Computed values

| formula | symmetry | case | theory | remark | result | experiment |
|---|---|---|---|---|---|---|
| HfVN<sub>2</sub> | #187 | +2.4% isotropic strain within the (0001) plane | PBE | without LO-TO splitting | highest-frequency Γ mode without LO–TO splitting 629 1/cm | - |
| SnO<sub>2</sub> | - | nanosheet, +2% in-plane uniaxial strain perpendicular to the shortest lattice vector, other dimensions fixed | vdW-DF2 | doubtful | directionally averaged hole effective mass (harmonic mean) 4.126 m_0 | - |
| Zr<sub>3</sub>TiO<sub>6</sub>Te<sub>2</sub> | #6 | -0.8% isotropic strain within the (010) plane | r2SCAN | - | maximum first-shell Te–neighbour separation r<sub>max</sub> 2.894 Å | - |
| AlB2-type HoB<sub>2</sub> | - | - | r2SCAN | - | volume 11.9 A^3/atom | volume 11.85 Å³/atom (diffraction) |
| Ti2PdNiSi4 | Pm | at 3 GPa | PET-OMAD-S (machine-learned potential) | - | volume 13.5 A^3/atom | - |
| wurtzite CdS | #186 | +1% isotropic strain within the (0001) plane | PBE | - | a 4.242 Å; length of lattice vector c 6.768 Å; density 4.550 g/cm³; mean nearest-neighbour (NN) spacing 2.578 Å; shortest Cd–neighbor distance in the first coordination shell 2.578 Å; maximum first-shell Cd–neighbour separation r<sub>max</sub> 2.578 Å | unstrained CdS (P63mc): density 4.82 g/cm³ (300 K); unstrained CdS (wurtzite, P63mc): a = 4.137 Å (300 K) |
| HfWSi | #216 | - | PBEsol | - | heat of formation 0.55 eV per atom | - |
| W<sub>2</sub>MoN<sub>3</sub> | #187 | - | r2SCAN | - | volume 10.2 A^3/atom | - |
| 6H-SiC | - | +2.4% isotropic strain within the (11-20) plane | Tersoff (force field) | - | strain energy per atom 19.26 meV atom⁻¹; half-trace of the in-plane stress tensor (compression negative) 11.96 GPa | - |
| Ga | I-43d | - | PBEsol | - | density 6.472 g/cm³; mean nearest-neighbour (NN) spacing 2.801 Å; a 5.988 Å; shortest Ga–X distance (X any atom) 2.801 Å | Ga (Cmce): density 5.907 g/cm³ (at STP) |
| TaCo2 | Fd-3m | - | WC | - | electronic DOS g(E<sub>F</sub>) 1.580 states/eV per atom; spin polarisation near the Fermi level -9.10 %; maximum site-projected spin moment 0.169 μ_B | - |
| CuSbBiS | #129 | at 3 GPa | PBEsol | - | volume 20.8 A^3/atom | - |
| SmAuSi | #129 | fixed SmRuSi cell | PBE | - | mean nearest-neighbour (NN) spacing 2.728 Å; avg. NN distance at the Au site (4 neighbors) 2.602 Å | - |
| Sr<sub>2</sub>ZrTiO<sub>6</sub> | #123 | - | HSE06 | - | calculated energy band gap 3.26 eV | - |
| Mg<sub>3</sub>GaAlO<sub>6</sub> | #160 | under uniaxial strain of +1.5% in the [0001] direction, other dimensions fixed | r2SCAN | - | electron effective mass m* 0.36 m_0 | - |
| TaAl | #166 | - | revPBE | - | average DOS within approximately ±0.2 eV of the Fermi level 0.633 states/eV per atom; ⟨v<sub>F</sub>⟩ 4.686 10⁵ m/s | - |
| ZnHfO3 | R3c | - | PBEsol | - | volume 11.5 A^3/atom | - |
| zuktamrurite (FeP<sub>2</sub>) | - | - | r2SCAN | - | calculated lowest direct bandgap 0.875 eV | - |
| Hf<sub>3</sub>S<sub>5</sub>Se | #156 | - | HSE06 | - | calculated lowest direct bandgap 2.162 eV | Hf3S5Se (alloy, P-3m1): band gap 1.73 eV (300 K, optical absorption edge) |
| HfTa<sub>2</sub>Nb<sub>2</sub>C<sub>5</sub> | #160 | - | SevenNet-0 (machine-learned potential) | - | heat of formation -0.69 eV per atom | - |
| double perovskite Ba2MgWO6 | Fm-3m | -4.5% uniaxial strain along [001] | SCAN | - | strain energy per atom 17.17 meV atom⁻¹; σ<sub>uniaxial</sub> (tensile > 0) -9.768 GPa | - |
| NaPO3 | R3m | - | r2SCAN | - | calculated lowest direct bandgap 3.680 eV | - |
| InN | - | - | r2SCAN0 | - | calculated lowest direct bandgap 1.491 eV | band gap 0.7 eV (approximate) |
| InGaO<sub>3</sub> | #148 | - | PBE | - | a 5.305 Å; length of lattice vector c 14.31 Å; density 6.642 g/cm³; mean nearest-neighbour (NN) spacing 2.013 Å; shortest In–neighbor distance in the first coordination shell 2.134 Å; maximum first-shell In–neighbour separation r<sub>max</sub> 2.306 Å | - |
| orthorhombic tridymite (SiO<sub>2</sub>) | #20 | uniaxial strain ε = -2.4% along [100] | PBE | - | maximum first-shell Si–neighbour separation r<sub>max</sub> 1.627 Å | - |
| NaGaSeTe | #99 | - | LDA | - | calculated energy band gap 0.00 eV | - |
| Cu2S | Pn-3m | - | PBEsol+D3(BJ) | - | directionally averaged hole effective mass (harmonic mean) 0.432 m_0; elastic constant C<sub>11</sub> 81.95 GPa; elastic constant C<sub>12</sub> 85.15 GPa; elastic constant C<sub>44</sub> -5.92 GPa | Cu2S (α, orthorhombic): hole mass 1.8 m_e |
| NaLaTi<sub>2</sub>O<sub>6</sub> | #123 | +2% isotropic strain within the (110) plane | r2SCAN | - | strain energy per atom 10.06 meV atom⁻¹; half-trace of the in-plane stress tensor (compression negative) 6.962 GPa | - |
| cubic BaTiO3 | Pm-3m | -3.6% uniaxial strain along [110] | LDA | - | volume 12.0 A^3/atom | unstrained BaTiO3 (Pm-3m): volume 13.14 Å³/atom (298 K, diffraction) |
| HfTi<sub>2</sub>CN<sub>2</sub> | #156 | fixed HfZr<sub>2</sub>CN<sub>2</sub> cell | r2SCAN | - | calculated energy band gap 0.00 eV | - |
| B2 AuZn | Pm-3m | -2% biaxial strain in the (001) plane | AM05 | - | volume 15.3 A^3/atom | unstrained AuZn (Pm-3m): volume 15.48 Å³/atom (diffraction) |
| Na2AgSn | P63/mmc | +2.25% uniaxial strain along [0001] | PBE | - | a 4.849 Å; length of lattice vector c 10.65 Å; density 4.172 g/cm³; mean nearest-neighbour (NN) spacing 3.050 Å; shortest Sn–neighbor distance in the first coordination shell 2.800 Å; maximum first-shell Sn–neighbour separation r<sub>max</sub> 2.800 Å | - |